RbPb2I4Br (I4/mcm, tetragonal) by hybrid DFT (HSE06) => calculated minimum direct band gap 3.15 eV, calculated energy gap including spin-orbit interaction 2.47 eV
BiSiAsO5 (P21) by hybrid DFT (HSE06) => calculated minimum direct band gap 5.20 eV, calculated energy gap including spin-orbit interaction 4.47 eV
RbGaAl2As2Te2 (I-4m2, tetragonal) by HSE06+D3 => calculated minimum direct band gap 1.96 eV, calculated energy gap including spin-orbit interaction 1.75 eV, mass density 4.71 g/cm^3, decomposition energy (negative if stable) 41 meV per atom
AgInZrF8 (C2/c) by hybrid DFT (HSE06) => calculated minimum direct band gap 4.89 eV, calculated energy gap including spin-orbit interaction 4.60 eV, mass density 4.92 g/cm^3, decomposition energy (negative if stable) 24 meV per atom
Ag2CuAl2V3O12 (C2/c, monoclinic) by hybrid DFT (HSE06) => calculated minimum direct band gap 2.06 eV, calculated energy gap including spin-orbit interaction 2.03 eV
NaSi2As3 (P42/nmc) by hybrid DFT (HSE06) => calculated minimum direct band gap 1.25 eV, calculated energy gap including spin-orbit interaction 1.25 eV
Al3F11 (I41/amd) by hybrid DFT (HSE06) => calculated minimum direct band gap 7.09 eV
Ba9Bi2Te6 (P2_1/c, monoclinic) by hybrid DFT (HSE06) => calculated minimum direct band gap 1.22 eV
Co(SCN)2 (C2/m, monoclinic) by hybrid DFT (HSE06) => calculated minimum direct band gap 1.90 eV [measured: band gap 3.2 eV (powder, diffuse reflectance)]
LaDyAl2O6 (Pmn2_1, orthorhombic) by hybrid DFT (HSE06) (remark: 4f levels left out) => calculated minimum direct band gap 6.29 eV
Li4HgGe2O7 (Cc, monoclinic) by hybrid DFT (HSE06) => calculated minimum direct band gap 3.76 eV
Na2(NO2)(NO3) (C2, monoclinic) by hybrid DFT (HSE06) => calculated minimum direct band gap 4.69 eV